First-principles data

r2SCAN+rVV10 gives VMgI₄ (R-3m) (remark: doubtful) a m_e* of 1.54 mₑ. TASK predicts that CGe₂Si₅ (I-42m) (applied [110]–[001] shear of +0.75%) has a computed smallest direct gap of 0.783 eV. r2SCAN predicts that RbK5P2 (P3m1) (-0.75% biaxial strain in the (0001) plane) has an E_strain of 0.510 meV atom⁻¹ and an avg. in-plane stress (+ = tension) of -0.308 GPa. PBEsol predicts that Cu₃V (Pm-3m) has a longitudinal acoustic velocity (polycrystalline average) of 5.229 km s⁻¹, a polycrystalline transverse sound velocity of 2.509 km s⁻¹ and a Debye temperature (elastic) of 363.9 K. HSE06 gives PtPdTe₂ (C2/m) an average DOS within approximately ±0.4 eV of the Fermi level of 0.395 states/eV per atom and a mixing energy relative to PdTe and PtTe in the P63/mmc structure of -30.32 meV atom⁻¹. r2SCAN predicts that Zn₄CdS₃Te₂ (R3m) (under 1 GPa) has a volume of 23.8 Å³ per atom. PET-OMat-S (machine-learned potential) predicts that karelianite (V₂O₃) (-2.4% equibiaxial strain in (10-10)) (remark: without LO-TO splitting) has a highest optical phonon frequency at Γ of 675 1/cm. PBEsol gives CuNiBa₂As₂ (P-6m2) (remark: without LO-TO splitting) a highest optical phonon frequency at Γ of 212 1/cm. GW (G₀W₀@r2SCAN) predicts that GaMnInF₆ (P312) (+3% equibiaxial strain in (0001)) has a computed band gap of 6.22 eV. r2SCAN+SOC gives RbHgAuS2 (Cmme) a volume of 28.0 Å³ per atom. HSE03+SOC gives bcc Nb (+1.5% [001] uniaxial strain, lateral dimensions fixed) an average DOS within approximately ±0.2 eV of the Fermi level of 1.366 states/eV per atom and a mean carrier speed at the Fermi energy of 6.170 10⁵ m/s. r2SCAN+D3(BJ) gives AuBO₂ (C2/c) a min. optical phonon freq. at Γ (imag. as negative) of 85.90 1/cm. r2SCAN predicts that Be₂FrBO₃F₂ (R32) (+1% equibiaxial strain in (0001)) has a volume of 14.2 Å³ per atom. PBEsol+D3 gives Ga₂TeSe (R3m) a computed band gap of 0.24 eV. Measurements on GaTe0.5Se0.5 (alloy, monoclinic, C2/m) find a band gap of 1.8 eV (nanostructure, photoluminescence). r2SCAN gives In₃Pd₂TiZr₂ (Amm2) an average DOS within approximately ±0.2 eV of the Fermi level of 0.525 states/eV per atom, a spin polarization around the Fermi energy of 10.91 % and a highest spin moment of any atom of 0.591 Bohr magnetons. PBEsol predicts that ZnMgSc₂ (P4/mmm) (cell parameters taken from Sc₂AgZn) has a phonon-limited basal-plane resistivity at 300 K of 42.95 micro-ohm cm, a c-axis ρ_e-ph at 300 K of 47.81 micro-ohm cm, an EPC constant λ of 0.365 and an electron MFP at 300 K of 3.040 nm.